Simulation summary

Formula, System, Functional, Volume [A^3/atom], measured
HP3-silicon disulfide, +1.6% (001) biaxial strain, PET-OMat-S (machine-learned potential), 23.6, unstrained SiS2 (I-42d): volume 21.34 Å³/atom (diffraction)